Calculated properties

Calculations on ZrGe (space group Pnma) (-2.25% biaxial strain in the (001) plane, other dimensions held) with rMS-RPBEl yield an average DOS within approximately ±0.2 eV of the Fermi level of 0.214 states/eV per atom.
With revTPSS, we obtain for SnMoSe4 (space group C2/m) an average DOS within approximately ±0.2 eV of the Fermi level of 0.616 states/eV per atom.
With TM, we obtain for L12 Fe3Ge (+3% (001) biaxial strain) an average DOS within approximately ±0.2 eV of the Fermi level of 0.683 states/eV per atom, an average electron speed at the Fermi level of 2.794 10⁵ m/s, a degree of spin polarisation around E_F of -31.58 %, a largest on-site spin moment of 2.343 Bohr magnetons, an energy relative to the unstrained structure of 10.65 meV atom⁻¹ and an average in-plane stress (σ_xx + σ_yy)/2 (tensile > 0) of 3.741 GPa. Measurements on unstrained Fe3Ge (Pm-3m) find an ordered moment of 2.2 μB (for Fe, magnetization and Mossbauer spectroscopy).
Calculations on MoNb7 (space group P4/mmm, #123) (+1.5% (110) biaxial strain) with DFT-PBEsol yield an average DOS within approximately ±0.2 eV of the Fermi level of 1.259 states/eV per atom and an average in-plane stress (σ_xx + σ_yy)/2 (tensile > 0) of 2.206 GPa.
With DFT (LDA), we obtain for GaMnHfC (space group P-6m2, #187) (spin polarization neglected) an average DOS within approximately ±0.2 eV of the Fermi level of 0.881 states/eV per atom and an E − E_FM (FM-initialized reference) of 38.15 meV per Mn atom.
Calculations on Pd3Rh2 (space group R-3m, #166) (P = 6 GPa) with SG4 yield an average DOS within approximately ±0.2 eV of the Fermi level of 1.661 states/eV per atom.
Calculations on CuRb2Po2 (space group Ibam, #72) with optB88-vdW yield an average DOS within approximately ±0.2 eV of the Fermi level of 0.908 states/eV per atom.
With DFT (LDA), we obtain for LuPt2Al (space group Fm-3m) an average DOS within approximately ±0.2 eV of the Fermi level of 0.430 states/eV per atom and an average electron speed at the Fermi level of 8.174 10⁵ m/s.
With r²SCAN+rVV10, we obtain for Fe6AlSnC2 (space group Fm-3m) an average DOS within approximately ±0.2 eV of the Fermi level of 0.701 states/eV per atom, a degree of spin polarisation around E_F of -44.92 % and a largest on-site spin moment of 2.057 Bohr magnetons.
With DFT (r2SCAN), we obtain for CrNi6P (space group P4/mmm) (remark: doubtful) an average DOS within approximately ±0.2 eV of the Fermi level of 0.954 states/eV per atom and a degree of spin polarisation around E_F of 4.89 %.
Calculations on Mn2Co3Ga (space group Cmmm) with DFT-PBEsol yield an average DOS within approximately ±0.2 eV of the Fermi level of 0.489 states/eV per atom, a degree of spin polarisation around E_F of 77.69 % and a largest on-site spin moment of 2.674 Bohr magnetons.
With DFT (r2SCAN), we obtain for GeGa2S4 (space group I-4m2) an average DOS within approximately ±0.2 eV of the Fermi level of 0.189 states/eV per atom.
Calculations on SnAg2BeSe4 (space group I-42m, #121) with DFT (LDA) yield an average DOS within approximately ±0.2 eV of the Fermi level of 0.120 states/eV per atom.
With hybrid DFT (HSE06), we obtain for AuSi4P2 (space group C2/m) an average DOS within approximately ±0.2 eV of the Fermi level of 0.231 states/eV per atom.
With AM05, we obtain for FeBSi (space group C2/m, #12) an average DOS within approximately ±0.2 eV of the Fermi level of 0.376 states/eV per atom, a degree of spin polarisation around E_F of -52.99 % and a largest on-site spin moment of 0.535 Bohr magnetons.
With DFT (LDA), we obtain for AgPd2Zn (space group Fm-3m, #225) an average DOS within approximately ±0.2 eV of the Fermi level of 0.186 states/eV per atom and an average electron speed at the Fermi level of 9.577 10⁵ m/s.
With DFT-PBEsol, we obtain for antiperovskite InSc3N (P = 3 GPa) an average DOS within approximately ±0.2 eV of the Fermi level of 0.445 states/eV per atom.
Calculations on AlIrU (space group P-62m, #189) with hybrid DFT (HSE06) yield an average DOS within approximately ±0.2 eV of the Fermi level of 0.459 states/eV per atom, a degree of spin polarisation around E_F of 8.40 % and a largest on-site spin moment of 1.928 Bohr magnetons. Experimentally, it has an ordered moment of 0.93 μB (for U, neutron diffraction).
Calculations on Zn3Ni4Fe (space group P4/mmm, #123) with DFT-PBEsol yield an average DOS within approximately ±0.2 eV of the Fermi level of 0.531 states/eV per atom, a degree of spin polarisation around E_F of -27.57 % and a largest on-site spin moment of 2.571 Bohr magnetons.
With rSCAN, we obtain for Al4Ni2RhIr (space group R-3m, #166) an average DOS within approximately ±0.2 eV of the Fermi level of 0.545 states/eV per atom.
Calculations on Ga2Au2Sr (space group Fddd, #70) (with the lattice vectors of SrRh2Ga2) with hybrid DFT (HSE06) yield an average DOS within approximately ±0.2 eV of the Fermi level of 0.384 states/eV per atom.
Calculations on HfZrTiRuN4 (space group P2/m) (+1.5% biaxial strain in the (001) plane) with DFT-PBEsol yield an average DOS within approximately ±0.2 eV of the Fermi level of 0.709 states/eV per atom, an energy relative to the unstrained structure of 5.497 meV atom⁻¹ and an average in-plane stress (σ_xx + σ_yy)/2 (tensile > 0) of 5.784 GPa.
With DFT-PBEsol, we obtain for Cu2Co2Al3 (space group I4/mmm, #139) (P = 3 GPa) (remark: doubtful: two programs disagree under PBEsol) an average DOS within approximately ±0.2 eV of the Fermi level of 0.634 states/eV per atom.
With GFN1-xTB (tight binding), we obtain for Si5C2Ge3 (space group R3m) an average DOS within approximately ±0.2 eV of the Fermi level of 0.110 states/eV per atom.